Simulation summary

## Cu2ZnSiS4 [Pmn21], Sb_Si defect, substitution level 1/4
r2SCAN results
M_tot per cell: 1 μB
maximum atom-resolved spin moment: 0.161 μB

## Ag3In [I4/mmm]
r2SCAN results
remark: doubtful: the k-mesh, or the interpolation on it, may be too coarse
density of electronic states g(E) within roughly 0.4 eV on either side of the Fermi level: 0.292 states/eV per atom

## (100)-oriented In2AlNP2 surface [Imm2], 9.4 Å thick
LAK results
electron affinity (EA): 4.08 eV

## MgLa2GeO6 [R-3], Al_Ge defect, substitution level 1/4
r2SCAN+D3(BJ)-ATM results
M_tot per cell: 0.937 μB
maximum atom-resolved spin moment: 0.063 μB

## (100)-oriented Ba4SbTe2Cl surface [I4/mmm], 13.7 Å thick
N12 results
remark: doubtful: it includes the strain energy of another functional's geometry
γ_surf: 0.23 J m-2

## CaF2 [Fm-3m], Zn substituting for Ca, 1 in 8
HSE06 results
length of lattice vector a: 5.453 angstrom
⟨d_NN⟩ (dopant site, 8-fold coordination): 2.309 angstrom
volume change per atom: -0.786 %

## NbSnPt2S8 [C2/m], V_S^0 defect (site 3 of 4), 24-atom simulation cell
HSE06 results
density of electronic states g(E) within roughly 0.4 eV on either side of the Fermi level: 0.224 states/eV per atom

## Ca2Pt2In [C2/c]
r2SCAN results
length of lattice vector a: 10.11 angstrom
b lattice parameter: 5.684 angstrom
c-axis length: 8.146 angstrom
D_calc: 8.585 g cm⁻³
mean nearest-neighbor separation: 2.803 angstrom
β (conventional cell): 104.6 °
experiment: a = 10.043, b = 5.689, c = 8.131 Å (X-ray powder and single-crystal diffraction, on the paper's own axes)